Computed values

- rhombohedral WMn₃O₆ (R3̄): LDA (remark: not the ground state) largest local spin magnetic moment μ_spin 4.255 μ_B [lab value: WMn3O6 (Ni3TeO6-type, R3): ordered moment 4.4 μB (for Mn, 5 K, neutron powder diffraction)]
- monoclinic C₂H₆Hg (P2₁/c): rVV10 CBM effective mass 0.79 m₀
- trigonal RuBaSbO₆ (P312): PBEsol+SOC largest local spin magnetic moment μ_spin 1.851 μ_B, largest orbital moment magnitude on any atom 0.038 μ_B
- InNiF6 (R-3), spins alternating (10-11) planes: HSE06 magnetic moment per atom 0.0 μ_B/atom
- rhombohedral ScTi₂N (R3̄m): MACE-MPA-0 (machine-learned potential) shear modulus (VRH average) 49.36 GPa, E_Hill 130.8 GPa, elastic stiffness coefficient c11 257.1 GPa, elastic stiffness coefficient c12 75.10 GPa, elastic stiffness coefficient c13 52.91 GPa, elastic stiffness coefficient c33 247.3 GPa
- Cu7AuIn (Imm2): BLYP (remark: doubtful: it includes the strain energy of another functional's geometry) ΔHf 0.1 eV/atom
- rock-salt HgO (Fm-3m): rev-vdW-DF2 crystal density 12.28 g/cc, mean NN distance 2.447 Å, lattice parameter a 4.893 Å, minimum distance from Hg to any other atom 2.447 Å [lab value: HgO (montroydite, orthorhombic, Pnma): density 11.1 g/cm³ (277 K)]
- cubic AlIrTaLi (F4̄3m): PBEsol directionally averaged hole effective mass (harmonic mean) 0.271 m₀, shear modulus (VRH average) 106.1 GPa, E_Hill 268.4 GPa, elastic stiffness coefficient c11 278.6 GPa, elastic stiffness coefficient c12 146.2 GPa
- CoCl3 (P-31m): GW (G0W0 from HSE06) median optical transition energy E_med 8.654 eV
- rhombohedral HgYSTe (R3̄m): TASK calculated electronic band gap 0.0 eV
- tetragonal SnPbS₃ (P4/mbm): r²SCAN atomic volume 24 Å^3/atom
- hexagonal CdCuHf (P6̄2m): PBEsol average DOS within approximately ±0.2 eV of the Fermi level 0.742 states/eV per atom
- tetragonal ordered Nb₀.₈Ta₀.₂W (P4/mmm): rSCAN average DOS within approximately ±0.2 eV of the Fermi level 0.665 states/eV per atom
- rhombohedral InKBr₃ (R3̄): PBEsol ΔHf -1.3 eV/atom
- orthorhombic Pb₃MgSe₂Te₂ (Cmm2), keeping the MgHg₃Se₂Te₂ lattice: TPSS average DOS within approximately ±0.2 eV of the Fermi level 0.225 states/eV per atom
- monoclinic SnTiS₂Se₂ (Cm), -2.4% [010] uniaxial strain: HSE06+D3(BJ) atomic volume 21 Å^3/atom
- orthorhombic NiEu (Cmcm), keeping the EuPd lattice: optPBE-vdW average electron speed at the Fermi level 0.425 10⁵ m/s, degree of spin polarisation around EF 92.07 %, largest local spin magnetic moment μ_spin 6.565 μ_B
- tetragonal Ni₂FeMg₅O₈ (P4/mmm): r²SCAN (remark: not the ground state) atomic volume 9 Å^3/atom
- hexagonal In₃PtPd₂Zr₃ (P6̄2m): MACE-MPA-0 (machine-learned potential) shear modulus (VRH average) 38.83 GPa, E_Hill 104.5 GPa, elastic stiffness coefficient c11 182.9 GPa, elastic stiffness coefficient c12 93.62 GPa, elastic stiffness coefficient c13 95.79 GPa, elastic stiffness coefficient c33 113.9 GPa
- monoclinic PdTcO₄ (P2₁/c): SevenNet-l3i5 (machine-learned potential) atomic volume 11 Å^3/atom
- orthorhombic Zn₄RhIrSr₂ (Amm2), under +2.25% shear between [001] and [100]: MS0 average DOS within approximately ±0.2 eV of the Fermi level 0.495 states/eV per atom
- orthorhombic Al₃Rh₅ (Cmmm), +2% (010) biaxial strain: CHGNet 0.3.0 (machine-learned potential) strain-induced change in total energy 6.622 meV per atom, avg. in-plane stress (+ = tension) 3.827 GPa
- monoclinic Nb₂FeS₆ (Cm), +1.6% [010] uniaxial strain: rVV10 (remark: doubtful) CBM effective mass 0.54 m₀
- tetragonal FeScGe (I4/mmm), magnetic moments reversed on every other (100) plane: AM05 (remark: doubtful: it includes the strain energy of another functional's geometry) energy difference E − E(FM start) 0.78 meV per Fe atom
- trigonal Co₇Rh₅ (P3m1): MACE-MPA-0 (machine-learned potential) ΔHf 0.1 eV/atom
- urea phase IV (CH₄N₂O), under 1 GPa pressure: HSE06+D3(BJ) (remark: doubtful: it relaxed to a cell whose proportions differ from the given one's by over 8%) atomic volume 8 Å^3/atom
- trigonal Pt₂SnS₃Se₃ (P3m1), -1.6% (0001) biaxial strain: GW (G0W0 from PBEsol) calculated minimum direct band gap 1.695 eV
- FrRbNaSb (P-3m1): PET-MAD-S 1.6+D3(BJ) (machine-learned potential) (remark: without LO-TO splitting) highest phonon wavenumber at q = 0 (without LO–TO splitting) 141 1/cm
- monoclinic Ge₂Bi₂Te₅ (Cm): HSE06 calculated electronic band gap 0.4 eV
- monoclinic Zr₄GeSSe₉ (Cm): HSE06+D3(BJ) calculated minimum direct band gap 0.818 eV
- BTe (Fmm2), +1.12% shear strain between [010] and [100]: GLLB-SC (remark: doubtful) directionally averaged hole effective mass (harmonic mean) 0.291 m₀
- orthorhombic FeRuIrMgC (Pmmm): r2SCAN+rVV10 (remark: not the ground state) atomic volume 13 Å^3/atom